Computed values

Within DFT (LDA), a neutral sulfur interstitial (S_i) in Mo2SSe3 (space group P3m1, no. 156) (24-atom supercell, referenced to the pure elements) (remark: doubtful: it includes the strain energy of another functional's geometry) is found to have a defect formation energy of 1.36 eV.

Within DFT-PBE, Ag (space group Cmcm) is found to have a near-Fermi-level density of states (DOS, window half-width ≈ 0.4 eV) of 0.276 states/eV per atom, a direction-averaged Drude plasma frequency of 8.910 eV and a product of resistivity and electron mean free path, averaged over directions of 8.627 10⁻¹⁶ Ω m². As measured, Ag (Fm-3m) has a plasma energy of 9.17 eV (Drude fit to measured dielectric function).

A (010) film of SrCaH4 (about 14 Å thick (on the ordered crystal's own axes), with Cl for the outermost H) was studied in hybrid DFT (HSE06), where its ionization energy equals 6.10 eV.

Within hybrid DFT (HSE06), a neutral vacancy on the zirconium sublattice (V_Zr) in a sheet of zirconium disulfide (ZrS2) (36-atom simulation cell) is found to have a total magnetization of the cell of 3.998 μ_B and a maximum local spin moment of 0.350 μ_B.

Within DFT-PBEsol, neutral antisite calcium on the lanthanum sublattice (Ca_La) in Ca3La3Pb2 (space group R-3m, no. 166) (32-atom simulation cell) is found to have a near-Fermi-level density of states (DOS, window half-width ≈ 0.4 eV) of 0.848 states/eV per atom.

Within DFT (r2SCAN), an isolated sheet of Sb4Te3S3 (remark: doubtful: it includes the strain energy of another functional's geometry) is found to have a formation energy from the elements of -0.12 eV per atom.

chalcopyrite AgGaSe2 (space group I-42d) was studied in HSE06@PBE, where its calculated band gap Eg equals 1.30 eV. Measurements on it find a band gap of 1.7 eV (optical absorption edge).

Within r2SCAN+rVV10, an isolated sheet of NbWSe4 (space group Pmmn, no. 59) (layer count 2) is found to have a work function Φ of 5.60 eV.

A neutral nitrogen interstitial (N_i) in Ga5ScN6 (space group R3, no. 146) (24-atom supercell, referenced to the pure elements) was studied in DFT-PBE (remark: doubtful: it includes the strain energy of another functional's geometry), where its defect formation energy equals 3.72 eV.

Within DFT (LDA), Li2NbOsO6 (space group R-3, no. 148) is found to have a near-Fermi-level density of states (DOS, window half-width ≈ 0.4 eV) of 0.519 states/eV per atom, a near-EF spin polarization of 0.61 % and a maximum local spin moment of 0.033 μ_B.

The (11-20) surface of theta-TaN (space group P-6m2) (4.4 Å film) was studied in DFT-PBEsol, where its surface energy γ equals 3.52 J m⁻².

Zinc on the silicon site (Zn_Si) in Ba3Al3SiGe2 (space group R32, no. 155) (substituted fraction x = 1/4) was studied in PET-OMAD-S (machine-learned potential), where its substitution energy E_sub equals 0.43 eV.

MnRhP4 (space group P2/m) was studied in DFT (LDA) (remark: without LO-TO splitting), where its highest Γ-point phonon frequency equals 471 cm^-1.

Within DFT-PBE, Al3BAs4 (space group P-43m, no. 215) (remark: doubtful) is found to have a static dielectric constant ε0 of 12.6.

A neutral vacancy on the germanium sublattice (V_Ge) in Ca2Pd3Ge (space group R-3m, no. 166) (24-atom supercell, referenced to the pure elements) was studied in DFT-PBEsol, where its defect formation energy equals 2.78 eV.

Within DFT-PBEsol, a (10-10) slab of NiAs-type titanium monosulfide (8.3 Å thin film) is found to have a work function Φ of 3.95 eV.